Sr3(AsO4)2 (space group R-3m) / r2SCAN / volume 13.9 Å³ per atom
MgSi2B2 (space group P-3m1, No. 164) / LDA / volume 11.7 Å³ per atom
Hf4AsN4Br2 (space group R-3m, No. 166) / r²SCAN+rVV10 / volume 16.8 Å³ per atom
Lu3CuO6 (space group P-1) / r²SCAN+U / volume 12.2 Å³ per atom
CuHg intermetallic (space group Pm-3m, No. 221) / r²SCAN+rVV10 / volume 15.8 Å³ per atom
lithium silver telluride Li2Ag4Te3 (space group P-3m1, No. 164) / r²SCAN+rVV10 / volume 23.9 Å³ per atom
lithium copper telluride Li4Cu2Te3 (space group P-3m1, No. 164) / r²SCAN+D4 / volume 20.9 Å³ per atom
titanium copper boride Ti5Cu4B8 (space group Immm, No. 71) / r2SCAN / volume 9.7 Å³ per atom
lithium barium rhenium nitride LiBa2ReN4 (space group P2_1/m, No. 11) / r2SCAN / volume 17.3 Å³ per atom
LiBa3Ca4 intermetallic (space group R-3m, No. 166) / r2SCAN / volume 48.7 Å³ per atom
germanium telluride (GeTe) (space group Cmcm, No. 63) / r2SCAN / volume 28.8 Å³ per atom; vs experiment: GeTe (Fm-3m): volume = 27.16 Å³/atom (diffraction)
zinc gallium aluminum arsenide ZnGa3Al2As6 (space group P31m, No. 157) / r2SCAN / volume 22.7 Å³ per atom
potassium copper cadmium telluride KCuCdTe2 (space group Pnma, No. 62) / HSE06 / volume 30.2 Å³ per atom
magnesium tungsten carbide MgWC2 (space group P6_3/mmc, No. 194), treated as non-magnetic / HSE06 / volume 11.2 Å³ per atom
lithium copper vanadium sulfide Li2CuVS4 (space group P-42m, No. 111) / r2SCAN / volume 23.6 Å³ per atom
hafnium zirconium titanium oxide Hf3Zr4TiO16 (space group I-4m2, No. 119) / r2SCAN / volume 11.0 Å³ per atom
CdZnTe2 (space group I-42d) / HSE06+D3 / volume 30.3 Å³ per atom
MgAl3NOF12 (space group P1, No. 1) / r²SCAN+rVV10 / volume 11.4 Å³ per atom
Sr2Ti3O8 (space group Cmm2) / r2SCAN / volume 11.8 Å³ per atom
WTc4Si3 (space group I4/mcm) / r2SCAN / volume 13.5 Å³ per atom
MgHf2RhPd2Sb3 (space group P3m1, No. 156) / r2SCAN / volume 20.9 Å³ per atom
copper tantalum niobium oxide Cu2TaNb3O11 (space group C2/c, No. 15) / r²SCAN+U / volume 12.3 Å³ per atom
La2O2(O2) (space group C2/m, No. 12) / r2SCAN / volume 15.5 Å³ per atom
Ba2LaAs2I (space group P-3m1, No. 164) / HSE06 / volume 37.2 Å³ per atom
Ti2MoSi2N6 (space group P-3m1, No. 164) / r2SCAN / volume 10.4 Å³ per atom
copper beryllium telluride Cu2Be13Te14 (space group Pm, No. 6) / r²SCAN+rVV10 / volume 22.1 Å³ per atom
zinc tin oxide ZnSnO2 (space group Pbca, No. 61) / HSE06 / volume 16.6 Å³ per atom
zinc-blende lithium chloride / r2SCAN / volume 20.4 Å³ per atom; vs experiment: LiCl (Fm-3m): volume = 17.00 Å³/atom (diffraction)
LaMg5Sb9Se9S11 (space group Cm) / r2SCAN / volume 27.3 Å³ per atom
lithium nickel silicide Li2NiSi (space group P4_2/mmc, No. 131) / r2SCAN / volume 11.4 Å³ per atom
ZrBe2 (space group P63/mmc) / r2SCAN / volume 13.6 Å³ per atom
calcium lanthanum silver sulfide CaLaAgS3 (space group Pnma, No. 62) / r2SCAN / volume 22.9 Å³ per atom